Q: What does DFT (PBEsol) give for tetragonal RbF5 (#141)?
A: The cell volume per atom is 16.7 Å3/atom.

Q: What does MACE-MPA-0 (machine-learned potential) give for rhombohedral Cd4HgSe2Te3 (#160) (+1.2% axial strain in the [11-20] direction)?
A: The cell volume per atom is 34.3 Å3/atom.

Task: estimate the PBEsol+DMFT result for hexagonal Hf3Ni3Ge2Si (#189).
Answer: maximum long-time d-shell magnetic moment in the paramagnetic phase 0.054 μB, max. instantaneous d moment 1.022 μB and m*/m_band 1.162

Task: estimate the HSE06+D3 result for In7GaSe4S4 (P3m1) (+1.5% uniaxial strain along [0001], other dimensions held).
Answer: computed band gap 1.54 eV

Task: estimate the DFT (PBEsol) result for orthorhombic SrCaTiO4 (#63) (fixed SrCaGeO4 cell).
Answer: bulk modulus B_0 176 GPa

Q: What does DFT (PBEsol) give for double perovskite Ba2CdWO6 (Fm-3m) (at 12 GPa) (remark: without LO-TO splitting)?
A: The ω_max(Γ) is 914 cm-1.
When Ba2CdWO6 (Fm-3m) at ambient pressure is measured, the highest zone-centre phonon is 845 cm⁻¹ (powder, Raman).

Task: estimate the HSE06 hybrid DFT result for orthorhombic WAu3 (#59) (-0.75% axial strain in the [010] direction).
Answer: cell volume per atom 16.7 Å3/atom

Q: What does r²SCAN0 give for In3GaAl4SbAs7 (Pm)?
A: The computed band gap is 1.69 eV.

Task: estimate the r2SCAN meta-GGA result for Zr2Pt2S7Se (Cm) (at 4 GPa).
Answer: computed band gap 0.68 eV

Task: estimate the HSE06 hybrid DFT result for Mn6S4SeTe (Cm) (+0.5% uniaxial strain along [001]) (remark: not the ground state).
Answer: a-axis lattice constant 21.48 Å, cell parameter along the b axis 4.125 Å, c-axis length 7.189 Å, mass density 3.677 g/cm^3, average nearest-neighbour interatomic distance 2.491 Å and shortest Se–neighbor distance in the first coordination shell 2.576 Å

Q: What does HSE06 hybrid DFT give for orthorhombic ZrRuSi4C6 (#25)?
A: The electronic DOS in a window of about ±0.4 eV centered on the Fermi energy is 0.153 states/eV per atom.

Task: estimate the PBEsol+SOC result for trigonal Fe2Ga2O5 (#164) (ferromagnetic (11-20) planes stacked antiferromagnetically).
Answer: electronic DOS in a window of about ±0.4 eV centered on the Fermi energy 0.622 states/eV per atom, highest spin magnetic moment among all atomic sites 3.590 μB and highest atom-resolved orbital moment m_L in absolute value 0.094 μB

Task: estimate the RPA@r²SCAN result for hexagonal TiPdS2 (#187).
Answer: formation enthalpy -1.02 eV atom⁻¹

Q: What does DFT-LDA give for tetragonal Zr4TiMg5 (#123)?
A: The electronic DOS in a window of about ±0.2 eV centered on the Fermi energy is 0.723 states/eV per atom.

Q: What does r2SCAN meta-GGA give for Ta2NbGe2 (P4/mbm)?
A: The computed band gap is 0.00 eV.

Task: estimate the rMS-RPBEl result for tetragonal FeCo2Al (#123).
Answer: electronic DOS in a window of about ±0.2 eV centered on the Fermi energy 0.252 states/eV per atom, Fermi-surface average of v_F 5.351 10⁵ m/s, spin polarization near the Fermi level 58.08 % and highest spin magnetic moment among all atomic sites 2.797 μB
Measurements on CoFe0.5Al0.5 (Pm-3m) find an ordered moment of 2.68 μB (film, 10 nm, for Fe, 300 K, XMCD sum rules).

Task: estimate the r2SCAN meta-GGA result for MnIrCoSn (F-43m).
Answer: electronic DOS in a window of about ±0.2 eV centered on the Fermi energy 0.301 states/eV per atom, Fermi-surface average of v_F 6.161 10⁵ m/s, spin polarization near the Fermi level 49.43 %, G_H 71.15 GPa, E_VRH 188.9 GPa and elastic stiffness coefficient c11 233.4 GPa

Task: estimate the r2SCAN meta-GGA result for tetragonal Zr2MoAg (#123).
Answer: electronic DOS in a window of about ±0.2 eV centered on the Fermi energy 0.817 states/eV per atom and Fermi-surface average of v_F 3.968 10⁵ m/s

Q: What does r²SCAN+D3(BJ) give for monoclinic HfZr3S3Se5 (#8) (shear strain of +4.5% between the [010] and [100] directions)?
A: The computed band gap is 0.70 eV.

Q: What does r2SCAN meta-GGA give for trigonal Sc2HfN3 (#164)?
A: The electronic DOS in a window of about ±0.2 eV centered on the Fermi energy is 0.174 states/eV per atom.

Task: estimate the DFT (PBEsol) result for trigonal Hf2Ni4ZnGa (#164) (-1.6% axial strain in the [1-100] direction).
Answer: optical reflectance for 589 nm light 48.05 %, refractive index at 589 nm 2.711, k (589 nm) 2.665, refractive index at 193 nm 1.371 and k (193 nm) 2.276

Task: estimate the TASK result for tetragonal CrCo7 (#123) (-3% isotropic strain within the (001) plane).
Answer: electronic DOS in a window of about ±0.2 eV centered on the Fermi energy 0.998 states/eV per atom, spin polarization near the Fermi level -16.46 % and highest spin magnetic moment among all atomic sites 2.460 μB

Q: What does r2SCAN meta-GGA give for rhombohedral Nb6V (#148)?
A: The cell volume per atom is 17.4 Å3/atom.

Task: estimate the WC result for monoclinic Sr2GaSiAs (#11) (remark: doubtful: it includes the strain energy of another functional's geometry).
Answer: formation enthalpy -0.62 eV atom⁻¹